Sn3SSeTe (P3m1, trigonal)
functional: DFT (LDA)
bulk modulus: 60 GPa

CSi3O8 (C2, monoclinic)
functional: MACE-MPA-0+D3(BJ) (machine-learned potential)
bulk modulus: 37 GPa

Co6PdNi (Pm, monoclinic)
functional: EAM (force field)
bulk modulus: 174 GPa

TaNbAsP (Imm2, orthorhombic)
functional: PET-MAD-S 1.6 (machine-learned potential)
bulk modulus: 163 GPa

delta-tantalum mononitride
functional: MS2
bulk modulus: 360 GPa
observed: TaN (P-6m2): bulk modulus = 369 GPa (powder, synchrotron XRD in a diamond anvil cell to 41 GPa)

In4SbAs3 (P-43m, cubic)
functional: DFT (PBE)
bulk modulus: 45 GPa

FeInO3 (R32, rhombohedral)
functional: MACE-MPA-0 (machine-learned potential)
bulk modulus: 168 GPa

SiGe (P63/mmc)
functional: MACE-MPA-0 (machine-learned potential)
bulk modulus: 77 GPa

Sc3GaN4 (Cmmm)
functional: PET-OMat-S (machine-learned potential)
bulk modulus: 191 GPa

hcp scandium (P6_3/mmc, hexagonal)
functional: DFT (PBEsol)
bulk modulus: 57 GPa
observed: bulk modulus = 56.9 GPa

Cu2AsBr (P3m1, trigonal)
functional: PET-OMat-S (machine-learned potential)
bulk modulus: 51 GPa

Mg3Zn2CdO6 (P31m, trigonal)
functional: PBEsol+U
bulk modulus: 124 GPa